Simulation summary

[HSE] K2YBiSeS3 in Pm: volume per atom = 27.4 A^3/atom
[GGA-PBEsol] BaPbZnO2Br2 in Cm: incompressibility = 38 GPa
[PET-OMat-S (machine-learned potential)] Ga2Se2Te in I41md, no. 109, +0.5% uniaxial strain along [001]: volume per atom = 30.4 A^3/atom [experimental value: unstrained Ga2Se2Te (I41md): volume = 28.26 Å³/atom (diffraction)]
[r²SCAN] Ca2Pd3Si in R-3m, no. 166, +1% biaxial strain in the (11-20) plane (remark: without LO-TO splitting): ω_max(Γ) = 258 cm⁻¹
[r²SCAN] CoPt3Si8 in Cmmm, no. 65: ρ(300 K) = 12.8 uOhm cm
[vdW-DF-cx] ZrSc3Fe2Pd2 in I4mm, no. 107: DOS near E_F (about ±0.4 eV) = 0.591 states/eV per atom
[SevenNet-0 (machine-learned potential)] CoNiAl2 in P4/mmm (remark: without LO-TO splitting): ω_max(Γ) = 286 cm⁻¹
[GGA-PBEsol] A15 Ti3Ir in Pm-3n, +3.6% biaxial strain in the (001) plane: lowest zone-center optical phonon frequency (negative if imaginary) = 108.9 cm⁻¹